{"formula": "Sr2YFe3O8", "sg": "P4/mmm", "xc": "PBE+U", "maximum spin magnetic moment on a single atom [Bohr magnetons]": 4.170}
{"formula": "O3-type NaRuO2", "case": "-4.5% [0001] uniaxial strain", "xc": "r2SCAN", "maximum spin magnetic moment on a single atom [Bohr magnetons]": 0.834}
{"formula": "FeCoPtNi", "sg": "Pmm2", "xc": "PBEsol", "maximum spin magnetic moment on a single atom [Bohr magnetons]": 2.749}
{"formula": "InVP2Cl2", "sg": "Pm", "case": "biaxial ε_∥ = -0.5%, (100) plane", "xc": "LDA", "maximum spin magnetic moment on a single atom [Bohr magnetons]": 2.090}
{"formula": "MgLa2Ni9", "sg": "R3m", "xc": "PBE", "maximum spin magnetic moment on a single atom [Bohr magnetons]": 0.240}
{"formula": "ZrFe6Al6", "sg": "Immm", "xc": "PBE", "maximum spin magnetic moment on a single atom [Bohr magnetons]": 1.810}
{"formula": "FePO4", "sg": "Cmcm", "case": "biaxial ε_∥ = -1%, (001) plane", "xc": "PBE", "maximum spin magnetic moment on a single atom [Bohr magnetons]": 3.999, "energy relative to the unstrained structure [meV per atom]": 1.880, "⟨σ_∥⟩ (tension positive) [GPa]": -2.375, "measured": "FePO4 (Pnma): ordered moment 4.15 μB (for Fe, at 2 K, by neutron diffraction, on a powder)"}
{"formula": "SrPbNd4O8", "sg": "Amm2", "xc": "PBE", "maximum spin magnetic moment on a single atom [Bohr magnetons]": 2.882}
{"formula": "perovskite LuCrO3", "case": "6 GPa", "xc": "PBE0", "remark": "not the ground state", "maximum spin magnetic moment on a single atom [Bohr magnetons]": 2.394, "measured": "LuCrO3 (orthorhombic perovskite (GdFeO3 type), Pnma) at ambient pressure: ordered moment 2.76 μB (for Cr, 1.5 K, neutron powder diffraction)"}
{"formula": "orthorhombic CrVO4", "case": "uniaxial ε_[001] = -1.5%, ε_⊥ = 0", "xc": "PBE", "maximum spin magnetic moment on a single atom [Bohr magnetons]": 2.293, "energy relative to the unstrained structure [meV per atom]": 1.521, "uniaxial stress σ (positive in tension) [GPa]": -2.534, "measured": "unstrained CrVO4 (Cmcm): ordered moment 2.1 μB (for Cr, 4.2 K)"}
{"formula": "Ag2Pb2Fe3O6", "sg": "C2/m", "xc": "PBE+U", "maximum spin magnetic moment on a single atom [Bohr magnetons]": 3.590}
{"formula": "Cr6WO12", "sg": "R-3", "xc": "PBE+U", "maximum spin magnetic moment on a single atom [Bohr magnetons]": 2.990}
{"formula": "Na2Y2Mn3O10", "sg": "I4/mmm", "xc": "PBE+U", "maximum spin magnetic moment on a single atom [Bohr magnetons]": 2.990}
{"formula": "PbV2P4O14", "sg": "P-1", "xc": "PBE", "maximum spin magnetic moment on a single atom [Bohr magnetons]": 1.868}
{"formula": "FeI2", "case": "atomically thin sheet, biaxially strained in plane by +2%", "xc": "HSE06", "remark": "not the ground state; doubtful: the run may have ended in a false, metastable or unconverged electronic or spin state", "maximum spin magnetic moment on a single atom [Bohr magnetons]": 3.591}
{"formula": "In2MnSnTe4", "sg": "I-42m", "case": "biaxial ε_∥ = -1.6%, (001) plane", "xc": "PBE", "maximum spin magnetic moment on a single atom [Bohr magnetons]": 3.954}
{"formula": "Sc2Mn3Si", "sg": "P63/mmc", "xc": "PBE", "maximum spin magnetic moment on a single atom [Bohr magnetons]": 0.000}
{"formula": "BaMn2Bi2", "sg": "I4/mmm", "xc": "revTPSS", "maximum spin magnetic moment on a single atom [Bohr magnetons]": 3.857, "measured": "ordered moment 3.83 μB (ThCr2Si2-type, single crystal, for Mn, 4 K, single-crystal neutron diffraction)"}
{"formula": "YCrO3", "sg": "Pnma", "case": "biaxial ε_∥ = -2%, (100) plane", "xc": "PBEsol", "remark": "not the ground state", "maximum spin magnetic moment on a single atom [Bohr magnetons]": 2.970, "measured": "unstrained YCrO3 (Pnma): ordered moment 2.96 μB (for Cr, 4.2 K)"}
{"formula": "KCo2Zn6In3", "sg": "P6/mmm", "xc": "PBE", "maximum spin magnetic moment on a single atom [Bohr magnetons]": 0.440}
{"formula": "Mn3Fe2O6", "sg": "P1", "xc": "r2SCAN", "maximum spin magnetic moment on a single atom [Bohr magnetons]": 4.450}
{"formula": "spinel CdCr2O4", "sg": "Fd-3m", "xc": "LDA", "maximum spin magnetic moment on a single atom [Bohr magnetons]": 3.038}
{"formula": "FeIrP", "sg": "Amm2", "case": "-3% biaxial strain in the (001) plane, other dimensions held", "xc": "PBE", "maximum spin magnetic moment on a single atom [Bohr magnetons]": 2.282, "⟨σ_∥⟩ (tension positive) [GPa]": -17.54}
{"formula": "Rb2LiNi3F12", "sg": "C2/m", "xc": "PBE+U", "maximum spin magnetic moment on a single atom [Bohr magnetons]": 1.070}